First-principles data

| formula | symmetry | case | lab value | theory | remark | result |
|---|---|---|---|---|---|---|
| ordered ZnS0.75Se0.25 | #160 | - | - | r2SCAN+rVV10 | - | V/N 20.1 Å3/atom |
| MgY3O | #221 | lattice parameters set to MgLa3O values | - | SCAN+rVV10 | - | D(E) averaged from about 0.2 eV below to about 0.2 eV above EF 0.582 states/eV per atom |
| beta-CoGa | - | - | - | PBEsol | - | second-order elastic constant C44 123.3 GPa; Poisson's ratio (Hill) 0.334; vL (polycrystal) 5.696 km/s; vt (polycrystal) 2.841 km/s; θD from elastic constants 421.1 K |
| D022 TaNi3 | I4/mmm | -3.6% biaxial strain in the (001) plane | unstrained TaNi3 (I4/mmm): volume 12.26 Å³/atom (diffraction) | PBEsol | - | V/N 11.5 Å3/atom |
| CsRb3Na2P2 | P3m1 | - | - | r2SCAN | - | CBM effective mass 0.18 m₀ |
| AlMo5 | #65 | - | - | r2SCAN | - | density ρ 9.062 g/cm^3; mean NN distance 2.651 angstrom; a-axis lattice constant 3.161 angstrom; b-axis lattice constant 13.26 angstrom; cell parameter along the c axis 4.432 angstrom; mean distance between the aluminum site and the 8 closest atoms 2.747 angstrom |
| arsenopyrite-type FeAsTe | - | -2% uniaxial strain parallel to [010] | - | r2SCAN | - | V/N 17.7 Å3/atom |
| V6RuMo | #38 | - | - | r2SCAN | - | V/N 13.5 Å3/atom |
| Ni3PdSi8 | Pm-3m | - | - | PET-OMat-S (machine-learned potential) | - | ΔEf -0.30 eV/atom |
| ScAl2N3 | #187 | -0.75% uniaxial strain parallel to [1-100] | - | r2SCAN | - | E_strain 0.348 meV/atom; stress along the uniaxial loading direction (positive for tension) -1.257 GPa |
| CrAg3S4 | P-43m | - | - | PET-OMat-S (machine-learned potential) | - | V/N 27.7 Å3/atom |
| Rb2Ag2HfS4 | C222 | - | - | PET-OMat-S (machine-learned potential) | - | G_Hill 7.69 GPa; Young's modulus E in the Hill approximation 20.60 GPa; Poisson's ratio (Hill) 0.339; vL (polycrystal) 2.654 km/s; vt (polycrystal) 1.310 km/s; θD from elastic constants 143.3 K |
| Cs2ZnF5 | #123 | (001) in-plane biaxial strain of +1% | - | r2SCAN | - | softest optical mode frequency at q = 0 (negative if unstable) 56.06 1/cm |
| Cd3SnSeTe3 | #123 | - | - | PET-OMAD-S (machine-learned potential) | without LO-TO splitting | ω_max(Γ) 146 1/cm |
| 1T-vanadium ditelluride | #164 | (0001) in-plane biaxial strain of -1.5% | - | LDA | doubtful | softest optical mode frequency at q = 0 (negative if unstable) 110.6 1/cm |
| Cs2MgPbSe4 | I-42m | - | - | HSE06 | - | ΔEf -0.98 eV/atom |